r²SCAN predicts that TiRhPdCu [Pmmm, No. 47] has an atomic volume of 13.7 A^3/atom.
GGA-PBEsol predicts that TaNiSi [F-43m, No. 216] (at 15 GPa) has an electrical resistivity at 300 K of 56.3 uOhm cm.
PET-OMat-S (machine-learned potential) predicts that VNb2Mn3 [P4/mmm, No. 123] has an atomic volume of 13.7 A^3/atom.
r2SCAN+SOC gives HfZr2Al [I4/mmm] an atomic volume of 20.9 A^3/atom.
HSE predicts that SrCuZnGa2 [I-4m2, No. 119] (on the lattice of SrAuZnGa2) has a calculated E_gap of 0.00 eV.
PET-OMAD-S (machine-learned potential) gives RbMgScCl6 [P312, No. 149] a G_H of 8.11 GPa, a VRH Young's modulus of 21.19 GPa, a single-crystal elastic constant C11 of 36.52 GPa, a single-crystal elastic constant C12 of 15.70 GPa, a single-crystal elastic constant C13 of 10.32 GPa and a single-crystal elastic constant C33 of 23.84 GPa.
OFR2 predicts that YCo2P2 [I4/mmm, No. 139] (-2.4% biaxial strain in the (100) plane) has a DOS within ~0.2 eV of E_F of 0.377 states/eV per atom, a near-E_F spin polarization of 3.39 %, a max. atomic spin moment m_s of 0.658 μB, an E_strained − E_unstrained of 18.53 meV atom⁻¹ and a ⟨σ_∥⟩ (tension positive) of -9.037 GPa.
Experiment gives LaCo2B2 (I4/mmm) at ambient pressure a resistivity of 70 μΩ cm (polycrystal, 300 K, DC four-probe). GGA-PBEsol predicts that LaCo2B2 [I4/mmm] (at 6 GPa) has an electrical resistivity at 300 K of 17.9 uOhm cm.
vdW-DF gives WV2S6 [R-3, No. 148] a DOS within ~0.2 eV of E_F of 0.723 states/eV per atom.
r²SCAN gives HfZrIn [P63/mmc] a calculated density of 9.698 g/cm3, an average nearest-neighbour interatomic distance of 2.938 Å, a lattice parameter along the a axis of 5.021 Å, a c of 6.032 Å, an average distance d_avg from Zr to the 11 nearest atoms of 3.222 Å and an average distance d_avg from Hf to the 11 nearest atoms of 3.121 Å.
r²SCAN gives LaAg2Ga2 [I4/mmm, No. 139] (remark: without LO-TO splitting) a highest-frequency Γ mode without LO–TO splitting of 219 cm⁻¹.
N12 gives MgY2Ag [Fm-3m] a DOS within ~0.2 eV of E_F of 1.413 states/eV per atom, an average band velocity magnitude at E_F of 2.345 10⁵ m/s, a G_H of 21.37 GPa, a VRH Young's modulus of 56.16 GPa, a single-crystal elastic constant C11 of 66.66 GPa and a single-crystal elastic constant C12 of 42.31 GPa.
r²SCAN gives BaZnCu2P2 [P-3m1, No. 164] a DOS within ~0.2 eV of E_F of 0.071 states/eV per atom.
HSE gives MoGeO2 [C2/m, No. 12] (-1% biaxial strain in the (010) plane) (remark: doubtful; without LO-TO splitting) a highest-frequency Γ mode without LO–TO splitting of 600 cm⁻¹.
PET-OMAD-S (machine-learned potential) gives HfSiGe2O8 [C2/m, No. 12] (remark: without LO-TO splitting) a highest-frequency Γ mode without LO–TO splitting of 817 cm⁻¹.
In experiments on AlAs (zincblende, F-43m), the smallest direct gap is 3.14 eV (300 K, transmission). LDA predicts that AlAs (aluminium arsenide) [P4/nmm, No. 129] (remark: doubtful: the gap is so narrow that the bands may be crossed or inverted) has a calculated smallest direct gap of 0.097 eV.
LDA (VWN) predicts that TiBiSe2 [P-6m2] (remark: doubtful) has a DOS within ~0.2 eV of E_F of 0.787 states/eV per atom.
r²SCAN predicts that Ba2Zn2SiPb [P-6m2] has an atomic volume of 30.0 A^3/atom.
HSE gives KAlSeTe [I212121, No. 24] (+3.6% uniaxial strain along [010], other dimensions held) a calculated E_gap of 3.25 eV.
HSE gives VCu2 [Immm, No. 71] a polycrystalline shear wave velocity of 2.450 km/s and a Θ_D (elastic) of 358.1 K.
r²SCAN predicts that Cd3Hg2Se5 [R3m] (-0.5% biaxial strain in the (10-10) plane) has an atomic volume of 29.0 A^3/atom.
GGA-PBEsol predicts that LiInSb [P-3m1, No. 164] (remark: without LO-TO splitting) has a highest-frequency Γ mode without LO–TO splitting of 305 cm⁻¹.
rev-vdW-DF2 gives tetragonal SiS2 [I-42d] a calculated E_gap of 3.13 eV.
PET-MAD-S 1.6 (machine-learned potential) predicts that Au3VSe4 [P-43m, No. 215] has a ΔH_f of -0.26 eV per atom.